DFT results

crystal & symmetry & case & method & remark & result & measured \\
\hline
cubic strontium fluoride & Fm$\bar{3}$m & - & r2SCAN+D4 & - & mean atomic volume 16.1 Å3/atom & volume = 15.54 Å³/atom (diffraction) \\
monoclinic S1 Se7 Sn4 & Pm & neutral S-on-Sn antisite defect (site 3 of 4), 24-atom simulation cell, with respect to the elemental phases & optB88-vdW & doubtful: it includes the strain energy of another functional's geometry & defect formation energy 2.10 eV & - \\
monoclinic Co1 Ni1 Si2 & P2$_{1}$ & (0 0 1) surface, 4.4 Å thick film & revPBE & - & calculated bandgap energy 0.00 eV & - \\
tetragonal HZO & I$\bar{4}$m2 & - & PBEsol+U & - & conduction-band effective mass 0.62 m0 & - \\
TaMoS4 & C2/m & sheet, 2 layers & PBE+D3(BJ) & - & E$_{vac}$ − E$_{F}$ 5.96 eV & - \\
MoSSe & - & Cl substituting for Se in a sheet, 8.33% Cl & DFT-r2SCAN & doubtful: a missing or small moment may come from starting with too little spin, or none & E$_{vac}$ − E$_{F}$ 4.15 eV & - \\
AlB2-type hafnium diboride & - & neutral vacancy on the B sublattice, 24-atom supercell, Hf-rich conditions & DFT-PBE & doubtful: it includes the strain energy of another functional's geometry & defect formation energy 2.06 eV & - \\
monoclinic K3 O12 Rb1 Ta4 & C2 & - & DFT (LDA) & doubtful: it includes the strain energy of another functional's geometry & mixing enthalpy with respect to C2/m RbTaO$_{3}$ and C2/m KTaO$_{3}$ -0.211 meV atom⁻¹ & - \\
rhombohedral gallium(II) sulfide & R3m & ultrathin sheet, 2 monolayers & PET-MAD-S 1.6+D3(BJ) (machine-learned potential) & - & cleaving energy 0.31 J/m² & - \\
triclinic As3 Ga2 In1 & P1 & neutral vacancy on the Ga sublattice (site 1 of 4), 24-atom simulation cell, with respect to the elemental phases & DFT (LDA) & doubtful: it includes the strain energy of another functional's geometry & defect formation energy 3.24 eV & - \\
cubic potassium hexafluorosilicate & - & (1 1 0) surface, 11.7 Å thick film & DFT-PBE & - & VBM depth below vacuum 8.26 eV & - \\
orthorhombic Pd1 Pt1 Si2 & Pmn2$_{1}$ & (1 0 0) surface, 8.8 Å thick film & DFT-PBEsol & - & mean nearest-neighbour (NN) spacing 2.380 angstrom; height difference between the highest and lowest nuclei in the film 7.012 angstrom; smallest interatomic separation 2.336 angstrom & - \\
orthorhombic Ir1 O8 Ru2 Ti1 & Cmm2 & - & DFT (LDA) & - & lattice parameter a 6.329 angstrom; b-axis length 6.381 angstrom; lattice constant c 6.057 angstrom & - \\
AgCrS2 & R3m & (11-20) surface, 3.5 Å film & DFT-PBEsol & - & magnetization M 0.75 μB per atom & - \\
trigonal Au2 Cu1 Sn3 & P$\bar{3}$m1 & As atom occupying a Sn lattice site (site 1 of 3), 1/18 substitution & DFT-PBEsol & - & N(E) within ~0.4 eV of E$_{F}$ 0.342 states/eV per atom & - \\
monoclinic Ga3 Se1 Te2 & C2/m & - & PET-OMAD-S+D3(BJ) (machine-learned potential) & - & formation energy per atom -0.33 eV per atom & - \\
orthorhombic copper gallium sulfide & Pmn2$_{1}$ & (1 0 0) surface, 5.7 Å thick film & r2SCAN+D3(BJ)-ATM & - & conduction band minimum below the vacuum level 4.34 eV & - \\
trigonal Ga2 In2 S1 Se3 & P3m1 & Br atom occupying a S lattice site, 1/4 substitution & PBE+D3(BJ) & - & energy of substitution 0.74 eV & - \\
tetragonal Cd2 S2 Se1 Zn1 & I$\bar{4}$m2 & (1 0 0) surface, 4.1 Å thick film & vdW-DF-cx & - & conduction band minimum below the vacuum level 3.51 eV & - \\
tetragonal Al1 As2 Ga1 & P4/mmm & Zn atom occupying an Al lattice site, 1/8 substitution & DFT-PBE & - & lattice parameter a 3.790 angstrom; lattice constant c 5.347 angstrom; ⟨d⟩ from the doped site to its 6 NNs 2.721 angstrom; relative variation of the volume per atom 0.061 % & - \\
CaMgF4 & Cmmm & (010) surface, 10.7 Å film & LAK & - & VBM depth below vacuum 8.52 eV & - \\
monoclinic Br2 Cd1 Cl2 Mg1 & Cm & ultrathin sheet, 2 monolayers & PBE+D3(BJ) & - & cleaving energy 0.20 J/m² & - \\
tetragonal Al2 As1 O8 P1 & I$\bar{4}$ & - & DFT-PBEsol & - & calculated bandgap energy 4.69 eV & - \\
Mg2SiO4 & P-3m1 & N substituting for O (site 2 of 2), 3.12% N & DFT-PBEsol & - & lattice parameter a 5.955 angstrom; lattice constant c 4.804 angstrom; mean separation between the doped site and its nearest neighbour (NN) 1.737 angstrom; relative variation of the volume per atom 0.448 % & - \\